DFT results

compound & symmetry & case & method & volume per atom [Å^3/atom] & experiment \\
\hline
AlMnF₅ & Immm & +1.6% biaxial strain in the (100) plane & CHGNet 0.3.0 (machine-learned potential) & 13.0 & unstrained AlMnF5 (Cmcm): volume 12.03 Å³/atom (diffraction) \\
SiBiS₃ & P3̄1m & - & r2SCAN+D3(BJ) & 24.4 & - \\
Pb₂CsFrF₆ & Fm3̄m & -0.8% biaxial strain in the (111) plane & hybrid DFT (HSE06) & 23.1 & - \\
Cu2CdPbS2Se2 & Fmm2 & - & HISS+SOC & 23.4 & - \\
antiperovskite Sr3PbO & Pm-3m & -2% biaxial strain in the (110) plane & DFT (r2SCAN) & 26.7 & unstrained Sr3PbO (Pm-3m): volume 27.32 Å³/atom (diffraction) \\
CoNi2Ga3 & P4/mmm & at 4 GPa & hybrid DFT (HSE06) & 11.6 & - \\
NiRe2O8 & P-3m1 & +2% biaxial strain in the (0001) plane & rVV10 & 15.4 & - \\
Pd7Tl & I4/mmm & - & GFN1-xTB (tight binding) & 16.6 & - \\
InCdTi₁₀ & C2/m & -3% uniaxial strain along [100] & DFT (PBEsol) & 17.1 & - \\
Ir₂Ti₆Ta₃Hf & R3m & - & DFT (r2SCAN) & 17.0 & - \\
Nb₃Se & Pm3̄n & - & HSE03 & 16.7 & - \\
GaRuTi & P6̄2m & - & DFT (r2SCAN) & 14.7 & - \\
In₄PAsSb₂ & R3m & at 2 GPa & DFT (r2SCAN) & 30.0 & - \\
ZrLiSe₂ & P3̄m1 & - & DFT (r2SCAN) & 20.2 & - \\
LiRbTe & P4/nmm & - & DFT (r2SCAN) & 32.6 & - \\
TiLuGe & P4/nmm & - & DFT-LDA & 18.8 & - \\